{"formula": "trigonal ordered In0.25Ga0.75Se0.75S0.25", "sg": "P3m1", "xc": "SevenNet-l3i5+D3(BJ) (machine-learned potential)", "elastic constant C44 [GPa]": 5.30}
{"formula": "tetragonal tin disulfide (SnS2)", "sg": "P4_2/mnm", "xc": "MACE-MPA-0 (machine-learned potential)", "remark": "doubtful: it includes the strain energy of another functional's geometry", "energy relative to the I4/m structure [meV/atom]": 109.4}
{"formula": "V3P2Se3", "sg": "P-62m", "xc": "PBEsol", "formation energy [eV per atom]": -0.33}
{"formula": "monoclinic ordered WS1.25Se0.75", "sg": "Cm", "case": "-0.5% uniaxial strain along [001]", "xc": "PBE+D3(BJ)", "volume [Å³ per atom]": 18.3}
{"formula": "WSeTe", "case": "ultrathin sheet", "xc": "MS2", "remark": "doubtful: it includes the strain energy of another functional's geometry", "formation energy [eV per atom]": -0.24}
{"formula": "hexagonal titanium monosulfide (TiS)", "sg": "P6_3/mmc", "xc": "rVV10", "density of states within about 0.2 eV of the Fermi level [states/eV per atom]": 0.565}
{"formula": "Co2IrAg", "sg": "Pmm2", "xc": "r2SCAN", "net magnetic moment [μB per atom]": 1.19}
{"formula": "orthorhombic Mg3SeTe2", "sg": "Imm2", "xc": "PBEsol", "volume [Å³ per atom]": 30.8}
{"formula": "tetragonal RbCuMnS2", "sg": "I-4m2", "case": "+1% biaxial strain in the (100) plane", "xc": "PBEsol", "net magnetic moment [μB per atom]": 0.00}
{"formula": "hexagonal CaCdIn10", "sg": "P6/mmm", "xc": "r2SCAN", "density of states within about 0.4 eV of the Fermi level [states/eV per atom]": 0.453}
{"formula": "Na3CuCl4", "sg": "P-43m", "xc": "HSEsol", "theoretical smallest direct gap [eV]": 3.553}
{"formula": "tetragonal barium titanate", "sg": "P4mm", "case": "+1.5% biaxial strain in the (001) plane", "xc": "GW (G0W0 from PBE)", "theoretical band gap [eV]": 3.20, "expt.": "unstrained BaTiO3 (tetragonal, P4mm): band gap 3.3 eV"}
{"formula": "cubic scandium nitride (ScN)", "sg": "Fm-3m", "case": "at 9 GPa", "xc": "PBEsol", "volume [Å³ per atom]": 10.7, "expt.": "ScN (Fm-3m) at ambient pressure: volume 10.94 Å³/atom (diffraction)"}
{"formula": "Pb2FeBiO6", "sg": "P4/mmm", "xc": "RPBE", "remark": "doubtful", "density of states within about 0.2 eV of the Fermi level [states/eV per atom]": 0.203, "spin polarisation near the Fermi level [%]": -16.37}
{"formula": "GaAl2Sb2As", "sg": "P3m1", "case": "+1% biaxial strain in the (10-10) plane", "xc": "PBE", "energy relative to the unstrained cell [meV/atom]": 1.592, "mean in-plane stress, positive in tension [GPa]": 0.919}
{"formula": "monoclinic MgBeSe4", "sg": "P2_1/c", "xc": "PBE", "hole mass (harmonic mean over directions) [m_e]": 0.373}
{"formula": "L12 Fe3Ga", "sg": "Pm-3m", "xc": "LAK", "density of states within about 0.2 eV of the Fermi level [states/eV per atom]": 0.461, "mean Fermi velocity [10⁵ m/s]": 4.236, "spin polarisation near the Fermi level [%]": -23.36, "largest spin moment on one atom [μB]": 2.697, "expt.": "Fe3Ga (Fm-3m): ordered moment 1.7 μB (for Fe)"}
{"formula": "SrSnN2", "sg": "P4/nmm", "xc": "optB88-vdW", "formation energy [eV per atom]": -0.38}
{"formula": "cubic CoSnF6", "sg": "Fm-3m", "xc": "r²SCAN+rVV10", "spin polarisation near the Fermi level [%]": -100, "largest spin moment on one atom [μB]": 2.610}
{"formula": "TaIrAl2", "sg": "I-4m2", "case": "-1.2% uniaxial strain along [110]", "xc": "PBE", "theoretical band gap [eV]": 0.00}
{"formula": "nitratine (sodium nitrate)", "case": "-0.5% uniaxial strain along [11-20]", "xc": "r2SCAN", "remark": "doubtful", "hole mass (harmonic mean over directions) [m_e]": 6.727}
{"formula": "rhombohedral Mg2Cu3Ag", "sg": "R-3m", "xc": "PBEsol", "theoretical band gap [eV]": 0.00}
{"formula": "orthorhombic ordered W0.5Mo0.5", "sg": "Cmmm", "xc": "PBE", "volume [Å³ per atom]": 16.0}
{"formula": "orthorhombic HfNbTi2Si4", "sg": "Pmmm", "case": "-0.75% biaxial strain in the (100) plane", "xc": "PBEsol", "theoretical band gap [eV]": 0.00}
{"formula": "orthorhombic ordered Ga0.2Al0.8P", "sg": "Imm2", "case": "-1% uniaxial strain along [010]", "xc": "LDA", "remark": "doubtful", "mean electron effective mass [electron masses]": 0.32}
{"formula": "monoclinic NbVGa6", "sg": "C2/m", "xc": "PBEsol", "formation energy [eV per atom]": -0.30}
{"formula": "HfGeSi4N8", "sg": "Pm", "case": "+1.2% biaxial strain in the (001) plane", "xc": "GFN1-xTB (tight binding)", "volume [Å³ per atom]": 12.3}
{"formula": "CdZn2O3", "sg": "Imm2", "case": "-0.75% biaxial strain in the (001) plane", "xc": "HSE06@PBE", "theoretical smallest direct gap [eV]": 1.734}
{"formula": "orthorhombic Ti3MoN2", "sg": "Imm2", "case": "-3% biaxial strain in the (001) plane", "xc": "PBE", "density of states within about 0.2 eV of the Fermi level [states/eV per atom]": 0.648, "energy relative to the unstrained cell [meV/atom]": 34.21, "mean in-plane stress, positive in tension [GPa]": -15.77}
{"formula": "InGaSTe", "sg": "Fmmm", "xc": "r2SCAN", "lattice constant a [Å]": 6.951, "lattice constant b [Å]": 11.03, "lattice constant c [Å]": 11.60, "density [g/cm³]": 5.138, "mean distance to the nearest neighbour [Å]": 2.791}
{"formula": "CsO3Cl", "sg": "P21/m", "xc": "PBEsol+D3", "volume [Å³ per atom]": 19.7, "expt.": "CsO3Cl (R3m): volume 19.67 Å³/atom (298 K, diffraction)"}
{"formula": "Al2O3", "sg": "P3121", "xc": "PBE", "volume [Å³ per atom]": 12.4, "expt.": "Al2O3 (R-3c): volume 8.49 Å³/atom (diffraction)"}